Calculated properties

## Br3 Rb2 Tl1(100) surface (Immm), 9.5 Å film
TM results
electron affinity χ: 1.47 eV

## I4 Li1 Sc1 (C2/m), 2D sheet, 1 layer
r2SCAN+D3(BJ) results
electron affinity χ: 4.53 eV

## La2 Mg1 P2(101) surface (P4/mbm), 10.6 Å film
r2SCAN+SOC results
electron affinity χ: 2.97 eV

## Cd1 Na1 O2 Rb1, (001) surface slab, about 7 Å thick (on the ordered crystal's own axes), with K for the outermost Rb
HISS results
electron affinity χ: 1.81 eV

## FrLiHgSe2 (I-4m2), (100) surface, 6.6 Å film
DFT-HSE06 results
electron affinity χ: 3.14 eV

## Br2 Hf1 S2, 2D sheet
DFT-HSE06 results
electron affinity χ: 4.00 eV

## Nb4GeSe8 (F-43m), (001) surface, 10.4 Å film
HSE12 results
electron affinity χ: 4.37 eV

## As1 Ga1 S1 Zn1(11-20) surface (R3m), 5.9 Å film
DFT-r2SCAN results
electron affinity χ: 4.28 eV

## Hf1 Se6 Sn2 (P-31m), 2D sheet, 3 layers
mTASK results
electron affinity χ: 5.24 eV

## As1 Te2 Tl1(11-20) surface (R3m), 4.2 Å film
DFT-HSE06 results
electron affinity χ: 3.56 eV

## Al1 H6 Li1 Rb2(110) surface (Fm-3m), 11.3 Å film
HISS results
electron affinity χ: 1.65 eV

## Al2 As3 B1(010) surface (Imm2), 17.1 Å film
LAK results
electron affinity χ: 3.88 eV

## Mo1 Se3 Ta1 Te1 (Cm), 2D sheet, 1 layer
r2SCAN+D3(BJ) results
electron affinity χ: 5.09 eV

## Ca2 Mn1 O4, (010) surface slab, about 14 Å thick (on the ordered crystal's own axes)
DFT-r2SCAN results
electron affinity χ: 2.83 eV

## Be1 Ge1 N2, (110) surface slab, about 7 Å thick (on the ordered crystal's own axes), with Mg for the outermost Be
mTASK results
electron affinity χ: 1.63 eV

## Mg1 Te2 Zn1(010) surface (Pna21), 4.4 Å film
r2SCAN+D3(BJ)-ATM results
electron affinity χ: 2.69 eV

## Ag1 Bi1 Se3 Sr1(010) surface (P21/m), 4.2 Å film
DFT-r2SCAN results
electron affinity χ: 3.39 eV

## Bi2 O2 Se1(001) surface (C2/c), 11.5 Å film
r2SCAN+D4 results
electron affinity χ: 4.12 eV

## Ge2 Pt1 Se2 Te2 (C2/m), 2D sheet, 3 layers
HSE06+D3 results
electron affinity χ: 4.80 eV

## TiSn3S2Se6 (Cm), sheet, 2 layers
MS-B86bl results
remark: doubtful
electron affinity χ: 5.63 eV

## Ba1 Cu2 Se2(11-20) surface (P-3m1), 8.3 Å film
HISS+SOC results
electron affinity χ: 2.01 eV

## TlFeBr3 (Pnma), (001) surface, 7.5 Å film
DFT-HSE06 results
electron affinity χ: 2.86 eV

## Y2CI2 (P-3m1), sheet, 2 layers
optB88-vdW results
electron affinity χ: 4.87 eV

## Hg3 S2 Se1(010) surface (Cmc21), 7.3 Å film
HISS+SOC results
electron affinity χ: 4.51 eV

## B6 Ba1(110) surface (Pm-3m), 6.0 Å film
DFT-r2SCAN results
electron affinity χ: 4.34 eV

## C1 Ge1 Pb2(11-20) surface (R3m), 4.0 Å film
WC results
electron affinity χ: 3.88 eV

## ε-InSe (P-6m2), 2D sheet, 3 layers
HSE06@PBE results
electron affinity χ: 4.42 eV
experiment: InSe (layered, R3m): electron affinity 4.45 eV (few layers)

## As1 Cu1 Se2(100) surface (Pna21), 7.6 Å film
DFT-PBEsol results
electron affinity χ: 4.55 eV

## H1 I1 Se1 Zr1 (R3m), 2D sheet, 2 layers
rev-vdW-DF2 results
remark: doubtful
electron affinity χ: 2.89 eV

## GaAlS2Se (Cm), (010) surface, 5.6 Å film
DFT-r2SCAN results
remark: doubtful: the cells may differ in a second way, such as a distortion that only some of them made, so their differences needn't come from the stated change
electron affinity χ: 3.95 eV

## O4 Ti1 W1(100) surface (P21212), 4.6 Å film
DFT-HSE06 results
remark: doubtful: this k-mesh is coarse for a metal
electron affinity χ: 4.75 eV

## chloromagnesite (MgCl2), 2D sheet, 2 layers
HLE16 results
electron affinity χ: 2.57 eV